Simulation summary

When Sc3Co2PtSn3 [P-62m] is calculated with DFT (PBE), the highest spin moment of any atom is 0.520 μB.

We ran r2SCAN meta-GGA on GeSnO$_3$ [Amm2, No. 38] and found that its hole conductivity effective mass (directional harmonic mean) is 1.481 mₑ.

When Ti$_2$NbC$_2$N [I4mm, No. 107] is calculated with PET-OMat-S (machine-learned potential), the polycrystalline shear modulus in the Voigt-Reuss-Hill approximation is 166.2 GPa, the Hill-averaged Young's modulus is 412.8 GPa, the stiffness matrix element C11 is 490.8 GPa, the stiffness matrix element C12 is 184.6 GPa, the stiffness matrix element C13 is 131.9 GPa and the stiffness matrix element C33 is 519.2 GPa.

When K$_2$N$_2$O$_3$S$_3$ [Pm, No. 6] is calculated with HSE06@PBE, the theoretical lowest direct band-gap energy E$_{dir}$ is 2.204 eV.

We ran DFT-LDA on a two-dimensional crystal of MoReSe$_4$ (in the unit cell of MoReS$_4$) and found that its DOS near E$_F$ (about ±0.2 eV) is 0.370 states/eV per atom.

When Ce$_2$HfO$_6$ [P$\bar{3}$m1, No. 164] is calculated with optB88-vdW (remark: doubtful: it includes the strain energy of another functional's geometry), the formation energy is -3.75 eV/atom.

We ran DFT-LDA on CrWB$_2$ [Amm2, No. 38] and found that its average volume per atom is 9.1 Å³ per atom.

When a two-dimensional crystal of ordered CdS$_{0.5}$Se$_{0.5}$ is calculated with HSE06 hybrid DFT, the E$_{vac}$ − E$_{VBM}$ is 5.40 eV.

When CaMg$_4$Sc [P$\bar{6}$m2, No. 187] is calculated with DFT (PBE), the formation energy is -0.03 eV/atom.

When CdP$_4$ [P2$_1$/c, No. 14] is calculated with DFT-LDA (remark: doubtful: the gap is so narrow that the bands may be crossed or inverted), the theoretical band gap is 0.09 eV. In the lab, CdP4 (P21/c) shows a band gap of 0.91 eV.

When Ca2TiNbO6 [P4/mmm] is calculated with r2SCAN meta-GGA, the average volume per atom is 12.2 Å³ per atom.

We ran SevenNet-l3i5 (machine-learned potential) on Ca$_2$MgZn$_3$O$_6$ [R3, No. 146] and found that its compression modulus is 98 GPa.